Calculated properties

In experiments on BaHgSe2 (Pmc21), the band gap is 1.56 eV (optical diffuse reflectance spectroscopy). HSE06 predicts that BaHgSe₂ (No. 38) has a calculated minimum direct band gap of 2.111 eV. RS-DDH predicts that AgNO₃ (No. 167) has a calculated minimum direct band gap of 3.751 eV.